Cr5Ge3 (I4/mcm) by rVV10 (remark: in its own antiferromagnetic order) => total magnetic moment per atom 0.00 Bohr magnetons per atom
B20 PtAl by PET-OMATPES (a learned potential that was trained on r2SCAN), at its own relaxed structure and not DFT's => formation enthalpy -1.12 eV/atom [expt.: formation enthalpy = -47.95 kcal/mol, or -1.04 eV/atom (298 K)]
Mg2Cu (Fddd, no. 70) by DFT-r2SCAN => formation enthalpy -0.10 eV/atom [expt.: formation enthalpy = -28.8 kJ/mol, or -0.0995 eV/atom (298 K)]
GdPdBi (F-43m, no. 216) by BLYP => a-axis length 6.913 Å [expt.: a = 6.691 Å (300 K, powder X-ray diffraction)]
Sc3CrO6 (R-3, no. 148) by BEEF-vdW => formation enthalpy -3.20 eV/atom
CrOCl (Pmmn, no. 59) by SCAN => total magnetic moment per atom 1.00 Bohr magnetons per atom
Ag2Mo2O7 (P-1, no. 2) by PBE+U (remark: it relaxed far from the starting structure) => computed bandgap energy 1.51 eV [expt.: band gap = 2.63 eV (diffuse reflectance)]
KOs2O6 (Fd-3m) by revPBE => computed bandgap energy 0.00 eV [expt.: band gap = 0 eV (β-pyrochlore, a metal, no gap)]
YAG (Y3Al5O12) (Ia-3d) by MS2 => formation enthalpy -3.40 eV/atom [expt.: formation enthalpy = -7177 kJ/mol, or -3.719 eV/atom (298 K, calorimetry)]
Na3MoO4Cl (P4/nmm, no. 129) by DFT (LDA) => atomic volume 15.4 Å3/atom [expt.: volume = 16.66 Å³/atom (296 K, diffraction)]
H-phase Ti2CS by DFT-PBEsol => longitudinal elastic wave velocity 9.02 km/s, shear sound velocity 5.50 km/s, θD 786 K [expt.: longitudinal speed of sound = 8.2 km/s (hexagonal 211 MAX phase, ceramic, 300 K, ultrasonic echo-pulse), transverse speed of sound = 5.2 km/s (hexagonal 211 MAX phase, ceramic, 300 K, ultrasonic echo-pulse), Debye temperature = 765 K (hexagonal 211 MAX phase, ceramic, calorimetric, specific heat)]
L12 LuPt3 (Pm-3m, no. 221) by BLYP => formation enthalpy -1.08 eV/atom